Simulation summary

r2SCAN predicts that PbGe (F-43m) has an average DOS within approximately ±0.2 eV of the Fermi level of 0.145 states/eV per atom.
revPBE+D3 predicts that Mg6CdZnS8 (Cmmm) has an E_f of -1.42 eV per atom.
optB88-vdW predicts that Ca2ZnN2 (I4/mmm) (+1.2% uniaxial strain along [110]) has a strain-induced change in total energy of 0.960 meV atom⁻¹ and a uniaxial stress (+ tensile, − compressive) of 1.622 GPa.
LDA predicts that BN (P-6m2) has a CBM effective mass of 0.77 mₑ.
PBEsol gives GdCuAl (P6_3mc) (on the lattice of GdCuSn) a net magnetic moment μ of 2.44 μB per atom. In the lab, unstrained GdCuAl (Fe2P type, P-62m) shows a saturation moment per atom of 2.33 μB (printed per rare-earth atom).
PET-OMat-S (machine-learned potential) predicts that PtNi3GeSi3 (Pm) has an incompressibility of 155 GPa.
PET-MAD-S 1.6 (machine-learned potential) predicts that ordered Sn0.125Ge0.125Si0.75 (P3m1) has a V/N of 22.1 Å³/atom.
HSE06 predicts that a nanosheet of CuGaBr4 (+2% biaxial strain in its plane) has a calculated direct band gap of 1.901 eV.
PBEsol gives Ta2NbN3 (Imm2) (-2.25% uniaxial strain along [010]) a longest N bond length in the first coordination shell of 2.210 Å and a mean transverse normal strain of 0.427 %.
SevenNet-0 (machine-learned potential) predicts that CsCl-type ScRu (at 6 GPa) has a V/N of 16.0 Å³/atom. In experiments on ScRu (Pm-3m) at ambient pressure, the volume is 16.43 Å³/atom (diffraction).
PBE gives InGaPAs (Pmm2) (+2.4% uniaxial strain along [010]) a min. optical phonon freq. at Γ (imag. as negative) of 64.50 cm-1.
PBEsol predicts that Ta3Ir2Co6Al (Cm) has a V/N of 12.9 Å³/atom.